First-principles data

DFT-HSE06 run on Ruddlesden-Popper SrLa2Al2O7 finished: Young's modulus calculated with HSE06 = 250 GPa, shear modulus (HSE06) = 99 GPa, K = 177.2 GPa; vs measured: shear modulus = 100 GPa (polycrystal, 88.1% dense, ultrasonic), bulk modulus = 137 GPa
DFT-HSE06 run on trigonal Ba5Pt2O9 in P321 finished: Young's modulus calculated with HSE06 = 86 GPa, shear modulus (HSE06) = 32 GPa, K = 81.7 GPa
DFT-HSE06 run on hexagonal Na2Se2 in P63/mmc finished: Young's modulus calculated with HSE06 = 32 GPa, rigidity modulus = 12.4 GPa, K_HSE06 = 23 GPa, Poisson's ratio ν (polycrystalline) = 0.269
DFT-HSE06 run on α-Y2TiO5 finished: Young's modulus calculated with HSE06 = 189 GPa, rigidity modulus = 73.5 GPa, K_HSE06 = 148 GPa
DFT-HSE06 run on rhombohedral ZnMn2Ti3(PO4)6 in R3 finished: Young's modulus calculated with HSE06 = 147 GPa, rigidity modulus = 55.8 GPa, K_HSE06 = 131 GPa
DFT-HSE06 run on monoclinic LiNi3AlO5 in Cm finished: Young's modulus calculated with HSE06 = 286 GPa, shear modulus (HSE06) = 115 GPa, K_HSE06 = 188 GPa, acoustic impedance Z = 43.62 MRayl
DFT-HSE06 run on Ruddlesden–Popper Sr3V2O7 finished: Young's modulus calculated with HSE06 = 214 GPa, shear modulus (HSE06) = 85 GPa, K = 145.5 GPa
DFT-HSE06 run on Si-I finished: Young's modulus calculated with HSE06 = 167 GPa, rigidity modulus = 68.7 GPa, K_HSE06 = 98 GPa, Poisson's ratio ν (polycrystalline) = 0.216; vs measured: Young's modulus = 160 GPa (roughly), shear modulus = 68.9 GPa, bulk modulus = 99 GPa (diamond)
DFT-HSE06 run on monoclinic Gd2HgO4 in C2/m finished: Young's modulus calculated with HSE06 = 130 GPa, shear modulus (HSE06) = 50 GPa, K = 113.2 GPa
DFT-HSE06 run on Bi2CoFeO6 in R3 finished: Young's modulus calculated with HSE06 = 153 GPa, rigidity modulus = 59.3 GPa, K_HSE06 = 121 GPa
DFT-HSE06 run on LiCaAs in Pnma finished: Young's modulus calculated with HSE06 = 85 GPa, rigidity modulus = 35.9 GPa, K_HSE06 = 45 GPa, Poisson's ratio ν (polycrystalline) = 0.187
DFT-HSE06 run on spiroffite-type Co2Te3O8 finished: Young's modulus calculated with HSE06 = 65 GPa, rigidity modulus = 25.4 GPa, K_HSE06 = 48 GPa, Poisson's ratio ν (polycrystalline) = 0.276; vs measured: bulk modulus = 40 GPa (powder, synchrotron X-ray diffraction in neon)